How well do first-principles methods describe Ba4FeGa2S6F4 (Pnma)?

### Volume
| source | value | notes |
|---|---|---|
| DFT (r2SCAN) | 21.54 Å³/atom | calculated |
| expt. | 21.54 Å³/atom | 293 K, diffraction |